Computed values

[r2SCAN shifted to the HSE06 gap] rhombohedral Ba4CoI2O12 in R-3m: n_o(589 nm) = 2.01, refractive index along the c axis at 589 nm = 1.97
[r2SCAN] Pt3In2Sn in Cmcm: unscreened Drude plasma frequency ħω_p = 6.43 eV, smallest eigenvalue of the unscreened plasma frequency tensor = 5.31 eV, lowest-energy plasmon = 12.31 eV, negative of the ratio of the real to the imaginary part of the permittivity at 633 nm = 0.64, α_s (opaque sample) = 35 %, VLT (10 nm film) = 38 %
[r2SCAN+U shifted to the HSE06 gap] triclinic Sr8MgMn6O20 in P1: refractive index in the long-wavelength limit = 2.11, high-frequency dielectric constant ε_∞ = 4.46, optical constant n at 589 nm = 2.21, optical birefringence (λ → ∞) = 0.077, 589 nm birefringence = 0.101, Abbe number V_d = 12
[r2SCAN+rVV10] tetragonal Cs2SeCl4 in I4/mmm: zz component of the Cs electric-field-gradient tensor in its principal axis system = -4.27 ×10²¹ V/m², cesium electric field gradient (EFG) asymmetry parameter = 0.00, abs(C_Q) for Cs = 0.354 MHz, highest zero-field quadrupole resonance frequency of the Cs nuclei = 0.076 MHz, zz component of the Se electric-field-gradient tensor in its principal axis system = -108 ×10²¹ V/m², selenium electric field gradient (EFG) asymmetry parameter = 0.00
[r2SCAN] orthorhombic Nb2PdPt in Cmmm: DOS at the Fermi level = 0.69 per eV per atom
[r2SCAN] tetragonal W2Ru5Ir in I4/mmm: ΔE_f = -0.10 eV/atom
[r2SCAN+rVV10] monoclinic Bi5S7 in C2/m: C11 = 61.1 GPa, C12 = 48.8 GPa, C13 = 25.9 GPa, C22 = 79.2 GPa, C23 = 29.9 GPa, C33 = 61.4 GPa
[r2SCAN] LaPtCuGa5 in Imm2: La 5d partial density of states at the Fermi level per eV per La atom = 0.56, La 4f partial density of states at the Fermi level per eV per La atom = 0.14, Pt 5d partial density of states at the Fermi level per eV per Pt atom = 0.21, Cu 3d partial density of states at the Fermi level per eV per Cu atom = 0.15, Ga 4s partial density of states at the Fermi level per eV per Ga atom = 0.078, Ga 4p partial density of states at the Fermi level per eV per Ga atom = 0.26
[r2SCAN] orthorhombic NiPt5Zn2 in Pbam: DOS at the Fermi level = 0.71 per eV per atom
[r2SCAN] orthorhombic Ca2RhZn in Amm2: unscreened Drude plasma frequency ħω_p = 3.77 eV, smallest eigenvalue of the unscreened plasma frequency tensor = 2.98 eV, lowest-energy plasmon = 6.38 eV, negative of the ratio of the real to the imaginary part of the permittivity at 633 nm = 0.37, α_s (opaque sample) = 42 %, VLT (10 nm film) = 33 %
[r2SCAN] Ti6ON in P-31c: atomic volume = 13.6 Å^3/atom
[r2SCAN] rhombohedral YCu8Ag3 in R3m: mean Y Bader volume = 14.1 Å³, mean Cu Bader volume = 13.0 Å³, mean Ag Bader volume = 17.6 Å³
[r2SCAN] tetragonal MgCrSe2 in P4/mmm: rigidity modulus = 46.6 GPa, Young modulus = 115 GPa, Poisson's ratio = 0.24, crystallographic density D_x = 4.95 g cm⁻³, B = 73.9 GPa, universal elastic anisotropy index = 0.16
[r2SCAN] trigonal Fe2Si3 in P-3m1: average partial charge on iron by Bader partitioning = -0.63 e, average partial charge on silicon by Bader partitioning = 0.42 e
[r2SCAN+U] orthorhombic KFeF3 in Cmmm: bulk modulus B_0 = 78 GPa
[r2SCAN] stillwellite-type SrBPO5: atomic volume = 11.6 Å^3/atom [experimental value: volume 11.75 Å³/atom (diffraction)]
[r2SCAN] In2GeS4 in C2/m: splitting of the top two valence bands = 1.04 eV
[r2SCAN] La2Ir3PdAs4 in P-4m2: occupation n_4d per Pd atom = 9.2, occupied Pd 4d band centre relative to E_F = -3.47 eV, occupation n_4s per As atom = 1.5, occupied As 4s band centre relative to E_F = -12.05 eV, occupation n_4p per As atom = 3.4, occupied As 4p band centre relative to E_F = -4.50 eV
[r2SCAN+rVV10] orthorhombic Sr8As2P3 in Cmmm: saturation magnetization = 0.022 T, spin polarization at the Fermi level = 36 %
[r2SCAN+rVV10] triclinic C22H23ClN2O3 in P1: electron mass parallel to the a-axis = 3.1 m₀
[r2SCAN] rhombohedral Mg4NiPd3 in R-3m: ε_2^inter(0.5 eV) = 26, ε_2^inter(0.75 eV) = 13, ε_2^inter(1 eV) = 11, ε_2^inter(1.25 eV) = 13, ε_2^inter(1.5 eV) = 13, ε_2^inter(2 eV) = 11
[r2SCAN+rVV10 shifted to the HSE06 gap] C7H7N13O7 in P-1: refractive index n at 13° from [100] (λ = 589 nm) = 1.56, refractive index at 589 nm for light polarized at 47° to b = 1.93, refractive index at 589 nm for light polarized at 43° to b = 2.28
[HSE06] rhombohedral CeAg2TeO6 in R-3: calculated smallest valence-to-conduction band separation at the same k-point = 2.78 eV, calculated E_g^SOC = 2.57 eV, calculated spin-orbit-corrected direct band-gap energy = 2.67 eV
[HSE06] triclinic K2InTiCl6 in P-1: calculated smallest valence-to-conduction band separation at the same k-point = 2.70 eV